First-principles data

[PBE+D3(BJ)] ScSe (P-3m1), -1% biaxial strain in the (0001) plane: lattice parameter a = 3.721 Å, lattice parameter c = 21.45 Å, mass density = 4.800 g/cm3, average nearest-neighbour interatomic distance = 2.647 Å, distance from selenium to the closest atom in its first coordination shell = 2.581 Å, maximum first-shell bond length around selenium = 2.786 Å
[PBEsol] ordered W0.375Mo0.625N (#8), ε_biax = +2% in the (001) plane: lattice parameter a = 10.05 Å, cell length b = 5.789 Å, lattice parameter c = 5.589 Å, mass density = 11.68 g/cm3, average nearest-neighbour interatomic distance = 2.150 Å, distance from tungsten to the closest atom in its first coordination shell = 2.109 Å
[PBEsol] Ga4P2SbAs (#8), ε_biax = +1.2% in the (001) plane: lattice parameter a = 15.03 Å, cell length b = 4.040 Å, lattice parameter c = 6.890 Å, mass density = 4.848 g/cm3, average nearest-neighbour interatomic distance = 2.419 Å, distance from phosphorus to the closest atom in its first coordination shell = 2.343 Å
[r2SCAN] Hf2SiN4 (#227), ε_biax = +2% in the (111) plane: lattice parameter a = 8.707 Å, mass density = 8.882 g/cm3, average nearest-neighbour interatomic distance = 1.945 Å, distance from hafnium to the closest atom in its first coordination shell = 2.196 Å, maximum first-shell bond length around hafnium = 2.200 Å, strain component in the direction normal to (111) = -1.166 %
[PBEsol] CrCo2Si (Fm-3m): lattice parameter a = 5.580 Å, mass density = 7.568 g/cm3, average nearest-neighbour interatomic distance = 2.416 Å
[PBE+U] Cr4GeO8 (C2/m): lattice parameter a = 12.97 Å, cell length b = 3.014 Å, lattice parameter c = 9.873 Å, conventional-cell β = 127.9 degrees
[PBE] Ta4CrGe2Si (#140): lattice parameter a = 10.07 Å, lattice parameter c = 4.959 Å
[PBEsol] MnFeNi (#107) (remark: doubtful): lattice parameter a = 2.432 Å, lattice parameter c = 10.58 Å, mass density = 8.993 g/cm3, average nearest-neighbour interatomic distance = 2.430 Å, distance from nickel to the closest atom in its first coordination shell = 2.432 Å, maximum first-shell bond length around nickel = 2.482 Å
[PBEsol] platinum(IV) selenide, sheet: lattice parameter a = 3.700 Å, average nearest-neighbour interatomic distance = 2.498 Å, thickness between the outermost atoms = 2.591 Å
[PBE] V2Se5 (#139), at 1.5 gigapascals: lattice parameter a = 6.461 Å, lattice parameter c = 11.30 Å, mass density = 3.498 g/cm3, average nearest-neighbour interatomic distance = 2.311 Å, mean distance between the selenium site and the 2 closest atoms = 2.334 Å
[PBE+U] Co4BiB3O10 (#8): lattice parameter a = 8.174 Å, cell length b = 15.66 Å, lattice parameter c = 3.326 Å, conventional-cell β = 109.2 degrees
[PBEsol] ordered W0.5Mo0.5O3 (#123), at 5 gigapascals: lattice parameter a = 3.767 Å, lattice parameter c = 7.534 Å, mass density = 5.835 g/cm3, average nearest-neighbour interatomic distance = 1.882 Å, distance from molybdenum to the closest atom in its first coordination shell = 1.879 Å, maximum first-shell bond length around molybdenum = 1.884 Å
[PBEsol] Nb4MnC2S4 (#10), +3% strain applied along the [100] axis: lattice parameter a = 5.816 Å, cell length b = 3.241 Å, lattice parameter c = 8.453 Å, mass density = 6.199 g/cm3, average nearest-neighbour interatomic distance = 2.250 Å, distance from carbon to the closest atom in its first coordination shell = 2.185 Å
[r2SCAN+rVV10] GeF2 (P212121) (remark: doubtful: two programs disagree under rev-vdW-DF2): lattice parameter a = 4.405 Å, lattice parameter c = 7.945 Å, average nearest-neighbour interatomic distance = 1.873 Å; vs lab value: a = 4.682, b = 5.158, c = 8.312 Å (diffraction, on the paper's own axes)
[PBE] Al3B2As3Sb2 (R3m), at 4 GPa: lattice parameter a = 3.852 Å, lattice parameter c = 48.38 Å, mass density = 4.574 g/cm3, average nearest-neighbour interatomic distance = 2.313 Å, avg. 1NN shell distance (As site) = 2.338 Å
[rev-vdW-DF2] boron nitride (#187), ε_biax = +3% in the (0001) plane: lattice parameter a = 2.586 Å, lattice parameter c = 6.479 Å, mass density = 2.197 g/cm3, average nearest-neighbour interatomic distance = 1.493 Å, distance from boron to the closest atom in its first coordination shell = 1.493 Å, maximum first-shell bond length around boron = 1.493 Å; vs lab value: unstrained BN (c-BN, F-43m): density 3.487 g/cm³ (298 K); unstrained BN (α-BN, graphite type, P-6m2): a = 2.504, c = 6.674 Å
[r2SCAN] ordered Ge0.625Si0.375 (#25), +1.5% strain applied along the [100] axis: lattice parameter a = 4.004 Å, cell length b = 7.890 Å, lattice parameter c = 5.538 Å, mass density = 4.247 g/cm3, average nearest-neighbour interatomic distance = 2.408 Å, distance from germanium to the closest atom in its first coordination shell = 2.398 Å
[r2SCAN] Cs2NaLaCl6 (P4/mmm), at 2 GPa: lattice parameter a = 7.526 Å, lattice parameter c = 5.479 Å, mass density = 3.427 g/cm3, average nearest-neighbour interatomic distance = 2.885 Å, distance from cesium to the closest atom in its first coordination shell = 3.763 Å, maximum first-shell bond length around cesium = 3.819 Å; vs lab value: Cs2NaLaCl6 (elpasolite, Fm-3m): density 3.26 g/cm³ (single crystal, Ce-doped)
[r2SCAN] lutetium orthoniobate (#13), ε_biax = -0.75% in the (001) plane: lattice parameter a = 5.021 Å, cell length b = 5.323 Å, lattice parameter c = 5.284 Å, mass density = 7.835 g/cm3, average nearest-neighbour interatomic distance = 1.959 Å, distance from oxygen to the closest atom in its first coordination shell = 1.858 Å
[PBE] Cd3S2Te (#119): lattice parameter a = 4.367 Å, lattice parameter c = 18.34 Å, mass density = 5.022 g/cm3, average nearest-neighbour interatomic distance = 2.631 Å
[PBEsol] hexagonal trisodium antimonide (#194), ε_biax = -1.5% in the (0001) plane: lattice parameter a = 5.224 Å, lattice parameter c = 9.463 Å, mass density = 2.832 g/cm3, average nearest-neighbour interatomic distance = 3.084 Å, distance from antimony to the closest atom in its first coordination shell = 3.016 Å, maximum first-shell bond length around antimony = 3.405 Å; vs lab value: unstrained Na3Sb (Na3As type, P63/mmc): a = 5.366 Å; unstrained Na3Sb (hexagonal, P63/mmc): density 2.67 g/cm³ (calculated from crystal structure)
[r2SCAN] HfOsSi (#189): lattice parameter a = 6.602 Å, lattice parameter c = 3.717 Å, mass density = 14.09 g/cm3, average nearest-neighbour interatomic distance = 2.568 Å
[LDA] Bi2SbS3 (#164), at 1 gigapascals: lattice parameter a = 4.377 Å, lattice parameter c = 8.194 Å, mass density = 7.768 g/cm3, average nearest-neighbour interatomic distance = 2.863 Å
[PBE] Fe5Ni (Cmmm): lattice parameter a = 4.043 Å, cell length b = 8.646 Å, lattice parameter c = 4.047 Å, mass density = 7.934 g/cm3, average nearest-neighbour interatomic distance = 2.480 Å, distance from nickel to the closest atom in its first coordination shell = 2.483 Å